{"formula": "ordered GeS0.25Se0.75", "sg": "P21", "case": "germanium-site silver (site 4 of 4), 1 in 16", "xc": "DFT-HSE06", "remark": "doubtful: the k-mesh, or the interpolation on it, may be too coarse", "calculated widest gap near the Fermi level [eV]": 1.169, "lab value": "GeS0.25Se0.75 (alloy, Pnma): band gap = 1.27 eV (nanostructure, diffuse reflectance)"}
{"formula": "LuAuIn", "sg": "P-62m", "case": "(10-10) surface, 20.0 Å film", "xc": "DFT-HSE06", "calculated band gap [eV]": 0.00}